Simulation summary

GFN1-xTB (tight binding) gives Al4NAs2P (space group #160) an elastic tensor component C44 of 23.85 GPa, a Poisson's ratio (Hill) of 0.321, a calculated Vickers hardness (empirical relation) of 4.403 GPa, a longitudinal sound velocity vl (polycrystalline) of 5.810 km/s, a transverse sound velocity vt of the polycrystalline aggregate of 2.984 km/s and a Debye temperature from elastic constants of 371.6 K.
DFT-PBEsol predicts that LaCoO3 (space group #74) (constrained to the LaAlO3 lattice) (remark: without LO-TO splitting) has a highest Γ-point phonon frequency of 594 1/cm. In experiments on unstrained LaCoO3 (R-3c), the highest zone-centre phonon is 677 cm⁻¹ (Raman).